Simulation summary

Formula	Space group	Case	Method	Remark	Volume [Å³ per atom]	measured
AgINi2O6	R3, rhombohedral	-2% biaxial strain in the (0001) plane	HSE06	not the ground state	11	-
PtCd3	I4/mmm	-	OFR2	-	18	-
Co3NiSi6Ta2	R3m, rhombohedral	at 3 GPa	r²SCAN	-	14	-
SiO2	Cc	-0.75% biaxial strain in the (001) plane	HSE06	-	15	unstrained SiO2 (Cc): volume 14.65 Å³/atom (diffraction)
Ag2Ga2SSe3	P1, triclinic	P1 order with 67% unlike pairs	PET-OMat-S (machine-learned potential)	-	25	-
GeMo3Nb3Si	R3, rhombohedral	-	r²SCAN	-	16	-
NbRh7	Fm-3m, cubic	-	PBEsol	-	14	-
PdTa4V	Amm2, orthorhombic	-	PBEsol	-	16	-
BiTe	Fm-3m, cubic	-	MS1	-	33	volume 33.85 Å³/atom (diffraction)
At2GeSc2	R-3m, rhombohedral	-1% biaxial strain in the (0001) plane	r2SCAN+D3(BJ)	-	29	-
TiPdSi	Pnma	-	MACE-MPA-0 (machine-learned potential)	-	15	-
Sn4S3Se	Amm2	-	r2SCAN+rVV10	-	25	-
Ba2BiHgSb	Cmc21, orthorhombic	+1.5% biaxial strain in the (001) plane	SevenNet-l3i5 (machine-learned potential)	-	39	-
Os2Fe4GaSn	Amm2	-2.4% biaxial strain in the (010) plane	PBEsol	-	13	-
Ba3C	Cmme, orthorhombic	-	HSE06	-	44	-
La5KS8	I-4	-	PBEsol	-	23	-
HgKRbTe	F-43m, cubic	-	HSE06	-	39	-
powellite (CaMoO4)	-	-	PBEsol	-	13	volume 12.99 Å³/atom (298 K, diffraction)
Pd3Zn	P63/mmc, hexagonal	-	PBEsol	-	14	-
BiLi3Se4	I-42m, tetragonal	-	PBEsol	-	25	-
Nb2Rh	Fmmm	-	HSE06	-	16	-
CsIO3	R3m, rhombohedral	-0.8% biaxial strain in the (0001) plane	BLYP	-	23	unstrained CsIO3 (R3m): volume 20.37 Å³/atom (296 K, diffraction)
Li2SnF6	P321	+1% biaxial strain in the (10-10) plane	MACE-MPA-0 (machine-learned potential)	-	12	-
MgPb3S6Sn2	P3m1, trigonal	-1.5% biaxial strain in the (0001) plane	SG4	-	23	-